Crystal	Symmetry	System	Theory	Remark	Result	experiment
rocksalt zirconium(III) nitride	Fm-3m	-1.6% biaxial strain in the (110) plane	DFT (r2SCAN)	-	density of states N(E) averaged over approximately E_F ± 0.2 eV 0.315 states/eV per atom; average Fermi velocity 10.49 10⁵ m/s; Drude plasma energy ħω_p averaged over directions 8.961 eV; direction-averaged ρλ 6.723 10⁻¹⁶ Ω m²; strain energy per atom 9.629 meV per atom; average in-plane normal stress (+ tensile, − compressive) -8.443 GPa	ZrN (Fm-3m): plasma energy 8.08 eV (film, Drude-Lorentz fit to a published dielectric function)
WNbGeSi3	Cm	-	PET-OMAD-S (machine-learned potential)	-	arithmetic mean of the Voigt and Reuss shear moduli 133.6 GPa; E_VRH 321.0 GPa; VRH Poisson's ratio 0.202; longitudinal sound velocity v_l (polycrystalline) 6.516 km/s; polycrystalline transverse sound velocity 3.984 km/s; θ_D from elastic constants 540.1 K	-
SrLaPd6Au4	Immm	-	AM05	-	formation enthalpy -0.52 eV per atom	-
Mo2Cu3Ag3	Amm2	on the lattice of Mo2Ru3Ag3	DFT (PBEsol)	-	intrinsic resistivity at 300 K 75.1 micro-ohm cm	-
barium nickel trioxide (BaNiO3)	P6_3mc	-	hybrid DFT (HSE06)	-	theoretical band gap E_g 3.22 eV	-
In5PAs2Sb2	C2/m	-	r2SCAN+SOC	doubtful: it includes the strain energy of another functional's geometry	formation enthalpy -0.09 eV per atom	-
ZrSc7As4	I-42m	-	PET-OMat-S (machine-learned potential)	-	formation enthalpy -0.95 eV per atom	-
Sr2TeI2	P-3m1	-1% biaxial strain in the (0001) plane	HSE06+D3	without LO-TO splitting	highest-frequency Γ mode without LO–TO splitting 155 1/cm	-
Mg9InAl2	P4/mmm	-	DFT (PBEsol)	-	K_0 45 GPa	-
InGaAl4P2As4	Cm	-	hybrid DFT (HSE06)	-	formation enthalpy -0.57 eV per atom	-
K2Sb2STe2Se	P1	-	PET-OMAD-S (machine-learned potential)	-	K_0 13 GPa	-
half-Heusler LiCdP	F-43m	-	PET-OMAD-S (machine-learned potential)	-	volume 18.3 Å³/atom	-
Ca3SbIBr2	P4/mmm	-	DFT (PBEsol)	doubtful	mean clamped-ion dielectric constant 5.668; long-wavelength refractive index n_∞ averaged over polarisation directions 2.381	-
Pd2P4S11O	P2	-	MACE-MPA-0 (machine-learned potential)	-	volume 22.1 Å³/atom	-
CaBeZn2O4	I-42m	-	DFT (PBEsol)	without LO-TO splitting	highest-frequency Γ mode without LO–TO splitting 693 1/cm	-
ordered In0.5Ga0.5N	Pmc2_1	-	DFT (r2SCAN)	-	lattice parameter a 3.344 Å; unit cell dimension b 5.855 Å; c 5.452 Å; mass density 6.613 g cm⁻³; average nearest-neighbour interatomic distance 2.000 Å	-